C14 Laves phase Na2Ba: theory against experiment

### Volume
| source | value | notes |
|---|---|---|
| expt. | 47.33 Å³/atom | diffraction |
| r2SCAN | 47.11 Å³/atom | calculated |

### Lattice constant a
| source | value | notes |
|---|---|---|
| expt. | 7.393 Å | diffraction |
| r2SCAN | 7.405 Å | calculated |

### Lattice constant c
| source | value | notes |
|---|---|---|
| expt. | 11.999 Å | diffraction |
| r2SCAN | 11.9 Å | calculated |